Within r2SCAN+U, NaPu₂Cl₈ (space group P1̄, no. 2) is found to have a volume of 29 Å3/atom. Within r2SCAN, Nb₂CrPd₉ (space group P4/mmm, no. 123) is found to have a volume of 15 Å3/atom. ordered YIn₀.₂₅Ga₀.₇₅ (space group Pmm2, no. 25) was studied in r2SCAN, where its volume equals 25 Å3/atom. Ta2MnFe (space group Fm-3m) was studied in r2SCAN, where its volume equals 14 Å3/atom. Within r2SCAN, Ca2PtCu (space group P21/m) is found to have a volume of 23 Å3/atom. Within r2SCAN+rVV10, La₅S₆ (space group C2/m, no. 12) is found to have a volume of 27 Å3/atom. Within r2SCAN+rVV10, Cs₂Nd₂PaS₆ (space group C2/m, no. 12) is found to have a volume of 33 Å3/atom. BaPoTeO6 (space group P312) was studied in r2SCAN, where its volume equals 17 Å3/atom. K₃H₂Br (space group P3̄m1, no. 164) was studied in r2SCAN+rVV10, where its volume equals 27 Å3/atom. Within r2SCAN, Tl₂B₄O₇ (space group P1̄, no. 2) is found to have a volume of 13 Å3/atom. Experiment gives it a volume of 13.35 Å³/atom (diffraction). Zr2RuCu (space group P4/mmm) was studied in r2SCAN, where its volume equals 17 Å3/atom. KPbPuCl₆ (space group P4₂nm, no. 102) was studied in r2SCAN+rVV10, where its volume equals 33 Å3/atom. ordered V₃W₁.₅Mo₀.₅ (space group P2₁/m, no. 11) was studied in r2SCAN, where its volume equals 14 Å3/atom. Within r2SCAN, La2AuGe3 (space group Fmmm) is found to have a volume of 24 Å3/atom. ScTiPd4Al2 (space group P4/mmm) was studied in r2SCAN, where its volume equals 15 Å3/atom. D03 PrMg₃ was studied in r2SCAN, where its volume equals 26 Å3/atom. In experiments on PrMg3 (Fm-3m), the volume is 25.48 Å³/atom (diffraction). Within r2SCAN, Pr₂ZnGeO₆ (space group R3̄, no. 148) is found to have a volume of 12 Å3/atom. CsPaMoO₆ (space group Imma, no. 74) was studied in r2SCAN, where its volume equals 18 Å3/atom. Pb2Mn(HF2)F8 (space group P-1) was studied in r2SCAN+U, where its volume equals 12 Å3/atom. Within r2SCAN, Dy₃InC (space group Pm3̄m, no. 221) is found to have a volume of 24 Å3/atom. KPaCl6 (space group C2/m) was studied in r2SCAN+rVV10, where its volume equals 31 Å3/atom. Within r2SCAN+U, MnCr₂TaO₈ (space group Cmmm, no. 65) is found to have a volume of 10 Å3/atom. TiV₅ (space group C2/m, no. 12) was studied in r2SCAN, where its volume equals 14 Å3/atom. Sr₃Ir₂Ga₉ (space group Immm, no. 71) was studied in r2SCAN, where its volume equals 20 Å3/atom. Sr₂CaTaO₆ (space group C2/m, no. 12) was studied in r2SCAN, where its volume equals 14 Å3/atom. CaSc2Pd4Ge4 (space group Immm) was studied in r2SCAN, where its volume equals 18 Å3/atom. Within r2SCAN, Sr5Ga2Bi (space group I4/mcm) is found to have a volume of 36 Å3/atom. Within r2SCAN, Ag₂Zn₄Al₃ (space group C2/m, no. 12) is found to have a volume of 16 Å3/atom. Within r2SCAN, TlNiMnSe₃ (space group P2₁/m, no. 11) is found to have a volume of 23 Å3/atom. Ca₃Ti₂O₇ (space group Cmcm, no. 63) was studied in r2SCAN, where its volume equals 12 Å3/atom. Within r2SCAN+U, Cu₃V₂F₁₂·12H₂O (space group P1̄, no. 2) is found to have a volume of 9 Å3/atom. As measured, Cu3V2F12·12H2O (P-1) has a volume of 8.74 Å³/atom (293 K, diffraction). Within r2SCAN, Hf₂AlN (space group R3̄m, no. 166) is found to have a volume of 16 Å3/atom.